Computed values

Q: What does DFT-LDA give for Ba3P (barium phosphide) in P6_3/mcm (at 2 GPa)?
A: The calculated energy gap is 0.00 eV.

Task: estimate the HSE06 hybrid DFT result for a 2D sheet of titanium(IV) sulfide (TiS2).
Answer: calculated energy gap 0.83 eV

Q: What does DFT (PBEsol) give for cubic perovskite KTO (-3.6% biaxial strain in the (001) plane)?
A: The calculated energy gap is 2.15 eV.
In experiments on unstrained KTaO3 (perovskite, Pm-3m), the band gap is 3.6 eV.

Q: What does r2SCAN+D3(BJ) give for Al3NPAs in P3m1?
A: The calculated energy gap is 0.00 eV.

Task: estimate the PBE+D3 result for Janus SnSSe in P3m1 (+1% biaxial strain in the (0001) plane).
Answer: calculated energy gap 0.60 eV
Measurements on SnSSe (alloy, P-3m1) find a band gap of 1.59 eV (nanostructure, diffuse reflectance).

Q: What does DFT (PBE) give for Ge3SSeTe in Cm (+4.5% shear strain between [010] and [001])?
A: The calculated energy gap is 0.37 eV.

Task: estimate the HSE06@PBE result for CaCH2O3Cl in C2/m (-1.5% biaxial strain in the (001) plane).
Answer: calculated energy gap 5.18 eV

Task: estimate the DFT (PBE) result for InPS4 in I-4 (+2% biaxial strain in the (001) plane, other dimensions held).
Answer: calculated energy gap 2.37 eV
When unstrained InPS4 (I-4) is measured, the band gap is 3.44 eV.

Task: estimate the r2SCAN meta-GGA result for HfTi3Si8 in Imm2 (+4.5% shear strain between [001] and [010]).
Answer: calculated energy gap 0.00 eV

Q: What does r2SCAN meta-GGA give for a 2D sheet of Sn3Se4S2?
A: The calculated energy gap is 1.37 eV.

Q: What does LAK give for TaW in Cmmm (-1.2% biaxial strain in the (001) plane)?
A: The calculated energy gap is 0.00 eV.

Q: What does PBE0 give for rock-salt lithium bromide?
A: The calculated energy gap is 7.10 eV.
Measurements on it find a band gap of 7.6 eV (rock salt, mostly low-temperature values).

Q: What does HSE06@PBE give for cesium strontium chloride (CsSrCl3) in P1?
A: The calculated energy gap is 6.27 eV.

Task: estimate the DFT-LDA result for WGeSi in Cm (+2% biaxial strain in the (001) plane).
Answer: calculated energy gap 0.00 eV

Task: estimate the DFT (PBEsol) result for Ti3Co3GeSi2 in P-6 (+2.4% uniaxial strain along [1-100]).
Answer: calculated energy gap 0.00 eV

Task: estimate the PBE+D3(BJ) result for HfMoS4 (hafnium molybdenum sulfide) in P-6m2.
Answer: calculated energy gap 0.00 eV

Q: What does vdW-DF2 give for Ge3Sn3Si2 in Cm (at 1.5 GPa)?
A: The calculated energy gap is 0.00 eV.

Task: estimate the LDA+SOC result for 1T-tin(IV) selenide (+1% biaxial strain in the (0001) plane) (remark: doubtful: the gap is so narrow that the bands may be crossed or inverted).
Answer: calculated energy gap 0.03 eV
Experimentally, unstrained SnSe2 (P-3m1) has a band gap of 1.02 eV.

Q: What does r2SCAN meta-GGA give for Sc2GaN3 (scandium gallium nitride) in P-3m1?
A: The calculated energy gap is 1.18 eV.

Q: What does mBJ give for cadmium metastannate (CdSnO3) in C2/m (-3% biaxial strain in the (010) plane)?
A: The calculated energy gap is 2.23 eV.
In experiments on unstrained CdSnO3 (Pnma), the band gap is 3.0 eV (powder).

Q: What does PBEsol+D3(BJ)+SOC give for Ga4Sb3As in Cm (-1% biaxial strain in the (001) plane)?
A: The calculated energy gap is 0.00 eV.
In experiments on unstrained GaAs0.25Sb0.75 (alloy, F-43m), the band gap is 0.68 eV (polycrystal, 300 K, optical).

Q: What does DFT (PBE) give for IrAg3 intermetallic in Pmm2?
A: The calculated energy gap is 0.00 eV.

Task: estimate the GW (G0W0 from PBE) result for Ga2AlAs3 in P3m1.
Answer: calculated energy gap 1.44 eV

Task: estimate the DFT-LDA result for Mo3ReS8 in Pm (+1.6% biaxial strain in the (001) plane, other dimensions held).
Answer: calculated energy gap 0.00 eV